GeSb7 in Pm, #6 was studied in DFT (r2SCAN), where its rigidity modulus equals 19 GPa and its elastic modulus (E) equals 47 GPa.
Within r2SCAN+rVV10, MgZnGe2AsP3 in P1, #1 is found to have a rigidity modulus of 41 GPa and an elastic modulus (E) of 103 GPa.
NaCuTiO3 in C2/m, #12 was studied in DFT (r2SCAN), where its rigidity modulus equals 16 GPa and its elastic modulus (E) equals 45 GPa.
TaMo2C3 in P-62m, #189 was studied in DFT (r2SCAN), where its rigidity modulus equals 208 GPa and its elastic modulus (E) equals 520 GPa.
TcTe7S4O27F in P1, #1 was studied in r2SCAN+rVV10, where its rigidity modulus equals 19 GPa and its elastic modulus (E) equals 47 GPa.
Zr16N17 in P-3m1 was studied in DFT (r2SCAN), where its rigidity modulus equals 112 GPa and its elastic modulus (E) equals 286 GPa.
Rb2ThTi2O7 in I4/mmm was studied in DFT (r2SCAN), where its rigidity modulus equals 47 GPa and its elastic modulus (E) equals 120 GPa.
Within r2SCAN+U, LaFeGe2O7 in P3_221, #154 is found to have a rigidity modulus of 35 GPa and an elastic modulus (E) of 94 GPa.
Within r2SCAN+rVV10, Zn2InAsSe2 in Imm2, #44 is found to have a rigidity modulus of 28 GPa and an elastic modulus (E) of 74 GPa.
Within DFT (r2SCAN), CrRh2Se4 in C2/m is found to have a rigidity modulus of 40 GPa and an elastic modulus (E) of 103 GPa.
Experiment gives V3Si (Pm-3n) a Young's modulus of 213 GPa (ultrasonic). Within DFT (r2SCAN), V3Si (trivanadium silicide) in P4_2/n, #86 is found to have a rigidity modulus of 52 GPa and an elastic modulus (E) of 143 GPa.
Bi2BeV2O9 in Cmc2_1, #36 was studied in r2SCAN+rVV10, where its rigidity modulus equals 48 GPa and its elastic modulus (E) equals 113 GPa.